Computed values

Calculations on LiAlH4 (I41/a) with r2SCAN yield a volume per atom of 8.9 Å³/atom. Experiment gives LiAlH4 (P21/c) a volume of 11.47 Å³/atom (diffraction).

With HSE06, we obtain for CrCoNiPt (Pmmm) (remark: doubtful) a volume per atom of 13.9 Å³/atom.

With mBEEF, we obtain for Y4TeSSe4 (Cm) a volume per atom of 29.9 Å³/atom.

With SevenNet-l3i5 (machine-learned potential), we obtain for Pt2SnBi (P-6m2) a volume per atom of 22.5 Å³/atom.

Calculations on TiNb2Mo6 (P-31m) with SevenNet-0 (machine-learned potential) yield a volume per atom of 16.5 Å³/atom.

Calculations on MgSnF6 (R-3) with PBEsol yield a volume per atom of 14.0 Å³/atom.

With PBEsol, we obtain for VWFe2 (P4/mmm) a volume per atom of 12.0 Å³/atom.

Calculations on Ba2SrPd (Immm) with PET-MAD-S 1.6 (machine-learned potential) yield a volume per atom of 47.6 Å³/atom.

With HSE06, we obtain for Ag3TeSe2SF (Cm) a volume per atom of 26.3 Å³/atom.

Calculations on ZrCrAlC (P-6m2) with PBEsol yield a volume per atom of 13.9 Å³/atom.

With PBEsol, we obtain for Hf3ZrNi2Ge2Si2 (Cm) a volume per atom of 15.7 Å³/atom.

With r2SCAN, we obtain for In3Bi3Te2Se4 (P1) a volume per atom of 32.4 Å³/atom.

Calculations on In3GaSb3As (Pm) with PBEsol yield a volume per atom of 33.2 Å³/atom.

Calculations on KLiSeO4 (Imm2) with r²SCAN+D3(BJ)-ATM yield a volume per atom of 18.2 Å³/atom.

Calculations on Sr4Ag (Fdd2) with PBEsol yield a volume per atom of 46.6 Å³/atom.

With HSE06, we obtain for Ba2HgO3 (C2/c) a volume per atom of 19.6 Å³/atom.